Benchmark for Gd2(C2O4)(HPO3)2·4H2O (P-1)

Volume: experiment: 10.83 Å³/atom (296 K, diffraction) | calculated: r2SCAN 10.66 Å³/atom